CaSrF4 (space group R-3m), (11-20) surface, 4.0 Å film | PBE+D3(BJ) | surface energy σ: 0.74 J m-2
MgZn3O4 (space group R3m), (11-20) surface, 8.1 Å film | HSEsol | computed E_gap: 3.16 eV [measured: MgZn3O4 (alloy, P63mc): band gap 3.83 eV (film, optical absorption)]